DFT results

CaRu2P2 (space group I4/mmm), on the lattice of CaNi2P2; DFT (PBEsol); e-ph resistivity at 300 K (I ∥ ab) 12.63 μΩ-cm; phonon-induced electrical resistivity in the c direction at 300 K 7.674 μΩ-cm; λ 0.222; mean free path of electrons at 300 K 14.21 nm
NaCl-type SnAs, +2% uniaxial strain along [001], other dimensions held; DFT (PBEsol); e-ph resistivity at 300 K (I ∥ ab) 8.223 μΩ-cm; phonon-induced electrical resistivity in the c direction at 300 K 10.53 μΩ-cm; λ 0.536; mean free path of electrons at 300 K 10.81 nm; vs experimental value: unstrained SnAs (Fm-3m): resistivity 50 μΩ cm (298 K), electron–phonon coupling constant 0.66 (single crystal, by McMillan's formula, inverted McMillan equation from Tc and calorimetric Debye temperature)
δ-Al3Ni2 (space group P-3m1), +1% uniaxial strain along [0001]; DFT (PBEsol); e-ph resistivity at 300 K (I ∥ ab) 4.708 μΩ-cm; phonon-induced electrical resistivity in the c direction at 300 K 6.747 μΩ-cm; λ 0.137; mean free path of electrons at 300 K 28.41 nm
hcp Os, at 6 GPa; DFT (PBEsol); e-ph resistivity at 300 K (I ∥ ab) 7.489 μΩ-cm; phonon-induced electrical resistivity in the c direction at 300 K 5.039 μΩ-cm; λ 0.397; mean free path of electrons at 300 K 9.217 nm; vs experimental value: Os (P63/mmc) at ambient pressure: resistivity 9.52 μΩ cm (293 K), electron–phonon coupling constant 0.39 (by McMillan's formula, from Tc and Debye temperature, mu* = 0.13); Os (hexagonal, P63/mmc) at ambient pressure: resistivity 9.52 μΩ cm